Calculated properties

Hf4ScGaN2 (space group P-6m2) was studied in PET-OMat-S (machine-learned potential), where its formation enthalpy equals -1.0 eV atom⁻¹.
Within PET-MAD-S 1.6 (machine-learned potential), tetragonal ordered Cd0.25Zn0.5Hg0.25S (space group No. 82) is found to have an average volume per atom of 22 Å^3/atom.
tetragonal Ag2LiSbS4 (space group No. 121) was studied in PET-OMAD-S+D3(BJ) (machine-learned potential), where its elastic stiffness coefficient c44 equals 21.51 GPa, its isotropic Poisson ratio (VRH) equals 0.369, its aggregate compressional wave velocity VP equals 3.857 km s⁻¹, its vt (polycrystal) equals 1.756 km s⁻¹ and its Debye temperature from elastic constants equals 210.8 K.
Within PBEsol, orthorhombic CoNiSi4 (space group No. 59) (-3% biaxial strain in the (100) plane) is found to have an average volume per atom of 12 Å^3/atom.
Within SCAN, wurtzite InSb (space group No. 186) (+1.2% uniaxial strain along [0001]) is found to have an E_strained − E_unstrained of 1.241 meV/atom and a σ_uniaxial (tensile > 0) of 1.101 GPa.
Within r2SCAN+rVV10, trigonal ordered Zr0.5Ti0.5SeTe (space group No. 164) is found to have a ρ of 5.711 g/cm^3, an average nearest-neighbour interatomic distance of 2.694 Å, a cell parameter a of 3.781 Å, a cell parameter along the c axis of 25.93 Å and a mean Ti-site bond distance (CN = 6) of 2.688 Å.
Within LDA, orthorhombic ordered MgS0.25Se0.75 (space group No. 25) (remark: doubtful: it includes the strain energy of another functional's geometry) is found to have a formation enthalpy of -1.2 eV atom⁻¹.
Within PBEsol, alpha-Fe2O3 (space group No. 167) (+1.12% shear strain between [11-20] and [0001]) is found to have a net spin moment of 0.4 μB per atom. In experiments on unstrained Fe2O3 (α (hematite), R-3c), the saturation moment per atom is 0.002 μB (in a saturating field, along perpendicular to [111], weak ferromagnetic moment of canted antiferromagnet).
Within HSE06+D3, trigonal Ca2PbCl6 (space group No. 162) (P-31m order with 33% unlike pairs) is found to have an average volume per atom of 30 Å^3/atom.
rhombohedral Mg2YSbO6 (space group No. 146) (+2.4% shear strain between [0001] and [1-100]) was studied in HSE06, where its calculated Eg equals 5.3 eV.
Within LDA, C24H12Cl4N4O2S8 (space group P-1) (at 6 GPa) is found to have an average volume per atom of 10 Å^3/atom. In experiments on C24H12Cl4N4O2S8 (P-1) at ambient pressure, the volume is 13.26 Å³/atom (293 K, diffraction).
orthorhombic ScNbO4 (space group No. 65) was studied in HLE16, where its average ε∞ equals 5.685 and its n∞ (orientational average) equals 2.384.
Ba2LaCr3O8 (space group P4/mmm) was studied in PBE+U, where its net spin moment equals 0.0 μB per atom.
tetragonal MgIr2Ga2 (space group No. 127) was studied in MACE-MPA-0 (machine-learned potential) (remark: without LO-TO splitting), where its highest Γ-point phonon frequency equals 245 1/cm.
NbMo3Se5Te3 (space group P3m1) was studied in HSE06+D3(BJ), where its N(E) within ~0.4 eV of EF equals 0.089 states/eV per atom, its spin polarization around the Fermi energy equals -32.68 % and its max. atomic spin moment ms equals 0.581 μB.
hexagonal Nb4SnC3 (space group No. 194) was studied in PET-OMAD-S (machine-learned potential) (remark: without LO-TO splitting), where its highest Γ-point phonon frequency equals 627 1/cm.